Simulation summary

rev-vdW-DF2 predicts that NbMoS4 in #187 (+0.75% strain applied along the [11-20] axis) has a calculated band gap of 0.00 eV. HSE06 predicts that an ultrathin sheet of PbO (uniaxial ΔL/L0 = +1.5% along the in-plane direction orthogonal to a shortest lattice vector) has a calculated band gap of 3.37 eV. LDA predicts that Hg2SeTe in #12 (at the lattice parameters of Pb2SeTe) has a calculated band gap of 0.00 eV. r2SCAN+D3(BJ) gives BiF3 in #225 (initial space group: Fm-3m) a calculated band gap of 4.84 eV. PBE predicts that CrWB2 in #38 has a calculated band gap of 0.00 eV. r²SCAN gives CsAlBrF2 in #44 a calculated band gap of 3.16 eV. PBE0@PBE gives GaAlO3 in #161 a calculated band gap of 6.42 eV. Measurements on GaAlO3 (alloy, R-3c) find a band gap of 6.45 eV (film, XPS energy-loss onset). HSE06 predicts that InAlPAs in #115 has a calculated band gap of 1.60 eV. LDA gives ZrNiSi2 in #123 a calculated band gap of 0.00 eV. PBE gives AgNbO3 in #161 a calculated band gap of 2.16 eV. In experiments on AgNbO3 (perovskite), the band gap is 2.8 eV. HSE03 predicts that In6AlP3Sb4 in #160 (P = 1 GPa) has a calculated band gap of 0.00 eV. PBE predicts that WMoN2 in #25 (-0.75% strain applied along the [100] axis) has a calculated band gap of 0.00 eV. LDA predicts that Ti2V3Mo3 in #25 has a calculated band gap of 0.00 eV. GW (G0W0 from PBE) predicts that Sc2InGaN4 in #65 has a calculated band gap of 0.76 eV. GW (G0W0 from PBEsol) gives GeSiO4 in #65 (+3% (001) biaxial strain) a calculated band gap of 5.13 eV. WC gives HfZr2O6 in #5 a calculated band gap of 4.82 eV. PBE+SOC predicts that MoSSe in #187 has a calculated band gap of 0.63 eV. In experiments on MoSSe (P3m1), the optical gap is 1.78 eV (film, 1 layer, 0 K, photoluminescence of the neutral exciton). PBE+rVV10L gives W2S3Se in #26 a calculated band gap of 0.83 eV. WC predicts that GaAlNP in #160 has a calculated band gap of 0.00 eV. PBEsol predicts that w-BN in P63mc (+1% uniaxial strain along [0001]) has a calculated band gap of 4.92 eV. As measured, unstrained BN (hexagonal, P63/mmc) has a band gap of 6.4 eV (approximate). GW (G0W0 from PBE) gives cubic SrTiO3 in #221 ([111] axis strained by +1.5%, remaining dimensions unchanged) a calculated band gap of 3.32 eV. Experimentally, unstrained SrTiO3 (perovskite, Pm-3m) has a band gap of 3.27 eV. HSE06@PBE predicts that Mg3As2 in #224 (at the lattice parameters of Mg3P2) has a calculated band gap of 1.52 eV. Experimentally, unstrained Mg3As2 (cubic, Ia-3) has a band gap of 2.6 eV. HSE06 gives Ti2Si3C5 in #156 (P = 20 GPa) a calculated band gap of 1.93 eV. PBE gives TiCoNiSi3 in #160 (+1% (0001) biaxial strain) a calculated band gap of 0.00 eV. LDA predicts that Os2GaP in #4 has a calculated band gap of 0.21 eV. HSE06 gives In8Se7S in #8 a calculated band gap of 1.06 eV. MS2 predicts that Cu2In2S3Se in #5 has a calculated band gap of 0.16 eV. In experiments on CuInSe0.5S1.5 (alloy, I-42d), the band gap is 1.33 eV (film, 295 K, optical transmission). r2SCAN0 predicts that Sc3InN4 in Cmmm has a calculated band gap of 2.87 eV. r2SCAN+rVV10 gives GeSb2SeTe3 in #44 a calculated band gap of 0.00 eV. HSE06 gives CeOTe in #216 a calculated band gap of 1.49 eV. rev-vdW-DF2 gives CuSnO2 in #99 (+1% (001) biaxial strain) a calculated band gap of 0.00 eV. PBEsol gives SiS2 in #180 a calculated band gap of 2.02 eV.